Compound; Symmetry; experiment; Theory; Remark; Formation energy [eV/atom]
KLi2Cu3P2; R-3m; -; PBEsol; -; -0.4
LaMn2Ga2; I4/mmm; -; WC; "not the ground state; doubtful: it includes the strain energy of another functional's geometry"; -0.1
CaInVF6; P312; -; r2SCAN; -; -3.2
Ti2Cu3Ag; P-6m2; -; HSE06; -; 0.1
BeSiBiSb; Cc; -; PBEsol; -; 0.2
MoSi2; P4/mmm; MoSi2 (I4/mmm): formation enthalpy -132 kJ/mol (298 K, Knudsen effusion); rev-vdW-DF2; doubtful: it includes the strain energy of another functional's geometry; 0.2
Ca2BiCl; R-3m; -; RPA@r2SCAN; -; -1.5
Be3Hg2SSe4; R3m; -; LDA; doubtful: it includes the strain energy of another functional's geometry; -0.5
SrPd7; Fm-3m; -; SG4; -; -0.1
TaAu2; I4/mmm; -; TM; -; 0.0
Ba3SrAsBiO; Imm2; -; HSE06; -; -1.7
chalcopyrite ZnSnAs2; I-42d; formation enthalpy -58.6 kJ/mol; PBEsol+SOC; doubtful: it includes the strain energy of another functional's geometry; -0.1